First-principles data

[mBJ] Bi₂SO₅ (space group P1), at 5 GPa: hole effective mass (harmonic mean over directions) = 1.579 m0
[MACE-MPA-0 (machine-learned potential)] UCoAs₂ (uranium cobalt arsenide) (space group P4/nmm): formation energy from the elements = -0.56 eV atom⁻¹
[HSE06] Ta-Rh-Ni compound Ta₂RhNi₈ (space group C2/m): DOS within ~0.4 eV of EF = 0.597 states/eV per atom
[r²SCAN] RuCo4Ga3 (space group P4/mmm) (remark: doubtful): magnetization M = 0.42 μB per atom
[HSE06] Sr-Co-Al compound Sr₂CoAl (space group R3m): DOS within ~0.2 eV of EF = 0.602 states/eV per atom, average Fermi velocity = 4.142 10⁵ m/s, VRH shear modulus G = 6.41 GPa, aggregate Young's modulus Y (VRH) = 17.79 GPa, single-crystal elastic constant C11 = 49.23 GPa, single-crystal elastic constant C12 = 39.09 GPa
[GFN1-xTB (tight binding)] W₃NbSe₈ (tungsten niobium selenide) (space group P-6m2): volume = 18.6 A^3/atom
[r²SCAN+D4] C₈H₄N₂ (space group P2₁/c): theoretical direct band gap = 3.603 eV
[HSE06] Cs₂MgClI₃ (space group Immm): theoretical band gap Eg = 4.09 eV
[PBEsol] Ag-Zn compound Ag₃Zn₈ (space group C2/m) (remark: without LO-TO splitting): highest optical phonon frequency at Γ = 183 cm^-1
[B3LYP] K₃NaAu₂As₂ (potassium sodium gold arsenide) (space group Pm): theoretical band gap Eg = 1.75 eV
[HSE06+D3(BJ)] TaW₃S₃Se₅ (space group P3m1) (remark: doubtful: it includes the strain energy of another functional's geometry): formation energy from the elements = -0.79 eV atom⁻¹
[EAM (force field)] Fe-Co-Ni compound FeCo₄Ni₈ (space group C2/m), at 8 GPa: volume = 10.6 A^3/atom
[WC] InAlN₂ (indium aluminum nitride) (space group C2/m): theoretical band gap Eg = 1.56 eV; vs experimental value: Al0.5In0.5N (alloy, wurtzite, P63mc): optical gap 2.56 eV (film, sputtered on sapphire, degenerate n-type 10^20-10^21 cm-3, Burstein-Moss shifted)
[MACE-MPA-0 (machine-learned potential)] Ba₂SnTiO₆ (barium tin titanium oxide) (space group P4/mmm), started as Pmm2: formation energy from the elements = -2.77 eV atom⁻¹
[rMS-RPBEl] Hf₂PdAs₄ (hafnium palladium arsenide) (space group P-4m2), +2.25% shear strain between [110] and [001]: DOS within ~0.2 eV of EF = 0.336 states/eV per atom
[PBEsol] Hf-Pt-Au compound Hf₅Pt₄Au (space group P4/mmm), on the lattice of Ti5Pt4Au: bulk elastic modulus = 335 GPa
[r²SCAN+rVV10] NbWSe₄ (niobium tungsten selenide) (space group Cm): DOS within ~0.2 eV of EF = 0.445 states/eV per atom
[r²SCAN] LaFeNb2O7Cl (space group P4/mmm): volume = 14.8 A^3/atom
[vdW-DF-C09] BaSrIrO4 (space group Cmmm): theoretical band gap Eg = 0.00 eV
[mBJ] Sr3MoO6 (space group C2/m), at 20 GPa: theoretical direct band gap = 3.685 eV
[HSE06] BaMn₃O₄ (barium manganese oxide) (space group Cmmm): magnetization M = 1.38 μB per atom
[PBEsol] CrTi₂HfN₄ (chromium titanium hafnium nitride) (space group Cmmm), +1% uniaxial strain along [010]: longest center-to-vertex distance in the Ti coordination polyhedron = 2.142 angstrom, average Poisson strain = -0.161 %
[WC] CoNiSi₂ (cobalt nickel silicide) (space group P2₁): DOS within ~0.2 eV of EF = 0.406 states/eV per atom
[r²SCAN] TlAg₂AuS₂ (thallium silver gold sulfide) (space group C2/c): effective mass of electrons = 0.36 m0
[N12] AuCrTe2 (space group Cm) (remark: not the ground state; doubtful: it includes the strain energy of another functional's geometry): formation energy from the elements = 0.05 eV atom⁻¹
[evGW0@r²SCAN] Bi₃GaS₃Te₃ (space group Pm), +1.2% biaxial strain in the (001) plane: theoretical band gap Eg = 1.14 eV
[rev-vdW-DF2] In₄Ga₂AlAs₇ (indium gallium aluminum arsenide) (space group C2) (remark: doubtful: the gap is so narrow that the bands may be crossed or inverted): theoretical direct band gap = 0.038 eV
[rVV10] C₈H₁₄O₄ (space group P1), at 1.5 GPa: volume = 7.5 A^3/atom; vs experimental value: C8H14O4 (P1) at ambient pressure: volume 8.53 Å³/atom (296 K, diffraction)
[N12] CsRb3Cu2Sn2 (space group Pm), +1% biaxial strain in the (010) plane: DOS within ~0.2 eV of EF = 0.725 states/eV per atom
[PBEsol] Au₄Ga₄TeSe₇ (space group Pm): ⟨d⟩ from the Ga site to its 4 NNs = 2.520 angstrom
[GFN1-xTB (tight binding)] Ge₇Si₆C (space group R3m), at 12 GPa: DOS within ~0.4 eV of EF = 0.108 states/eV per atom
[LDA] Cd3STe2 (space group Imm2): hole effective mass (harmonic mean over directions) = 0.135 m0